DFT results

HSE predicts that MgBeZn2Te4 [R3m] (-1.6% biaxial strain in the (10-10) plane) has a softest optical mode frequency at q = 0 (negative if unstable) of 32.62 cm⁻¹.
GGA-PBEsol predicts that Mg2AgSb [Fm-3m] has a polycrystalline longitudinal sound velocity of 3.949 km/s, a transverse acoustic velocity vT in polycrystalline form of 1.976 km/s and a Debye temperature ΘD from the average sound velocity of 239.6 K.
HSE gives La5Cu intermetallic [P4/mmm, #123] a computed VBM–CBM gap of 0.00 eV.
r²SCAN gives Ru2NiAl3 intermetallic [P-3m1, #164] (5 GPa) a DOS near EF (about ±0.2 eV) of 0.211 states/eV per atom.
SG4 gives niobium a DOS near EF (about ±0.2 eV) of 1.497 states/eV per atom, an average vF of 5.698 10⁵ m/s, a free-carrier plasma energy averaged over all directions of 9.371 eV and an orientation-averaged ρλ product of 3.859 10⁻¹⁶ Ω m². Measurements on Nb (Im-3m) find a plasma energy of 7.21 eV (from infrared Drude fit, optical) and a product of resistivity and mean free path of 3.72 10⁻¹⁶ Ω m² (the material constant of Mayadas et al.).
GGA-PBEsol predicts that barium hexafluorotitanate [Fm-3m, #225] has a softest optical mode frequency at q = 0 (negative if unstable) of 10.80 cm⁻¹, an average ε∞ of 2.070, a n∞ (orientational average) of 1.439 and an optical anisotropy Δn (ne − no) of 0.000.
DFT-LDA gives HfSnS2Te2 [P3m1] an average volume per atom of 24.8 A^3/atom.
GGA-PBEsol predicts that CoNi2Cu [P4/mmm] has a softest optical mode frequency at q = 0 (negative if unstable) of 152.7 cm⁻¹.